magnesium metavanadate [No. 12], -3.6% uniaxial strain along [100]; GW (G₀W₀@HSE06) (remark: doubtful: a label or description may not fit the structure that was computed); computed band gap E_g 5.37 eV
Cr6S [No. 162]; GAM (remark: without LO-TO splitting); highest phonon wavenumber at q = 0 (without LO–TO splitting) 523 1/cm
H2SeSr2 [No. 139]; B1WC; computed band gap E_g 3.18 eV
CrMoTa2 [No. 225]; DFT-PBEsol; second-order elastic constant C44 57.80 GPa; polycrystalline Poisson's ratio ν (Hill average) 0.357; aggregate compressional wave velocity V_P 4.980 km/s; transverse wave speed c_T in a polycrystalline solid 2.351 km/s; elastic Debye temperature θ_D 316.5 K
ordered CdCuSi0.5Ge0.5 [No. 187]; DFT-r2SCAN (remark: doubtful: it relaxed to a cell whose proportions differ from the given one's by over 8%); second-order elastic constant C33 63.23 GPa; second-order elastic constant C44 0.96 GPa; polycrystalline Poisson's ratio ν (Hill average) 0.444
ordered Mg0.25Cd0.25Zn0.5Te [No. 160]; DFT-r2SCAN (remark: without LO-TO splitting); highest phonon wavenumber at q = 0 (without LO–TO splitting) 274 1/cm
HgGeF6 [R-3]; DFT (LDA); computed band gap E_g 2.70 eV
Mg2Zn3SSe4 [R3m], +0.8% biaxial strain in the (10-10) plane; DFT-PBEsol; lowest zone-center optical phonon frequency (negative if imaginary) 34.16 1/cm
Cu2MnSe4Si [No. 121]; DFT-r2SCAN; lowest zone-center optical phonon frequency (negative if imaginary) 56.50 1/cm
Hf3ZrO8 [P1]; DFT-r2SCAN; frequency of the highest optical mode at Γ in the computed cell 764.8 1/cm; mixing energy relative to HfO2 and ZrO2 in the P21/c structure 0.425 meV/atom
Cu2InAuSn2 [P-4m2]; DFT-PBEsol (remark: without LO-TO splitting); highest phonon wavenumber at q = 0 (without LO–TO splitting) 188 1/cm
Br6Cu2Mo [No. 148]; rVV10 (remark: doubtful); second-order elastic constant C11 40.56 GPa; second-order elastic constant C12 45.67 GPa; second-order elastic constant C13 14.82 GPa; second-order elastic constant C33 32.89 GPa; second-order elastic constant C44 5.30 GPa
ZrPdP [P-62m]; DFT-HSE06; ΔH_f -1.25 eV atom⁻¹
yttrium sesquisulfide [No. 167]; r2SCAN+D3(BJ)-ATM; volume 25.1 Å³/atom; vs measured: Y2S3 (P21/m): volume = 23.57 Å³/atom (293 K, diffraction)
Al3Ba2Sn [No. 25]; DFT-PBEsol; ΔH_f -0.36 eV atom⁻¹
CaLiPdZn [No. 160]; r2SCAN+SOC; ΔH_f -0.44 eV atom⁻¹